GGA-PBE run on RuNi₂Cu (P-6m2, #187) finished: resistivity times mean free path, ρλ (in the basal plane) = 6.410 10⁻¹⁶ Ω m², resistivity times mean free path, ρλ (along c) = 7.559 10⁻¹⁶ Ω m²
LDA run on SbGa₄AlN₆ (P3m1, #156) (remark: doubtful: it includes the strain energy of another functional's geometry) finished: formation energy = -0.63 eV/atom
revPBE run on AgCu₂Ni (F-43m, #216) finished: formation energy = 0.17 eV/atom
PET-OMat-S (machine-learned potential) run on SiO₂ (silica) (C2, #5) finished: volume = 17.5 Å³/atom [measured: SiO2 (P3221): volume 12.57 Å³/atom (diffraction)]
RPBE run on Ag₂In₂GeS₆ (Cc, #9), +3.38% [010]/[001] shear strain finished: calculated band gap = 0.98 eV [measured: unstrained Ag2In2GeS6 (Cc): optical gap 2.0 eV (single crystal, 200 K)]
PBE0@PBE run on NaSbBr₂Cl₂ (Pm, #6), (100) biaxial strain, ε = +3% finished: calculated smallest direct gap = 3.684 eV
GGA-PBEsol run on ordered Mg₀.₅Cd₀.₅Se (R3m, #160), (10-10) biaxial strain, ε = +1% finished: volume = 27.4 Å³/atom
GGA-PBEsol run on ordered Sc₀.₂₅Ga₀.₂₅Al₀.₅N (Pm, #6), [010] axis strained uniaxially by +2.25% finished: longest distance from Sc to its first shell of neighbours = 2.131 Å, mean transverse strain = -0.670 %
PET-OMat-S (machine-learned potential) run on AgLiCl₂ (R-3m, #166) finished: formation energy = -1.24 eV/atom
r²SCAN run on K3VF8 (Cmcm) finished: calculated gap between filled and empty bands at the mesh's k-points, which can be wider than the band gap (0 if under 0.1 eV) = 0.20 eV
BLYP run on MnSnCl₆ (R3, #146), ε_biax = +3% in the (0001) plane, all other strains zero finished: magnetic moment = 0.62 μB/atom
PET-OMat-S (machine-learned potential) run on WSi₃O₈ (C2/m, #12) finished: lowest optical phonon at the zone centre (negative if imaginary) = 171.0 cm⁻¹
r²SCAN run on TiMoN₂ (P6₃/mmc, #194) finished: elastic constant C33 = 788.9 GPa, elastic constant C44 = 224.8 GPa
GFN1-xTB (tight binding) run on Ti₅SnN₆ (C2/m, #12), (001) biaxial strain, ε = +1.5% finished: volume = 9.1 Å³/atom
LDA run on ScSbSeSTe, nanosheet, biaxial strain ε∥ = -1% (remark: doubtful) finished: ionization potential = 6.26 eV
PET-MAD-S 1.6 (machine-learned potential) run on ordered Hf₀.₅Zr₀.₅NbO₄ (Pmm2, #25), ε_biax = +1% in the (001) plane, all other strains zero finished: energy relative to the unstrained cell = 4.064 meV/atom, mean in-plane stress, positive in tension = 5.952 GPa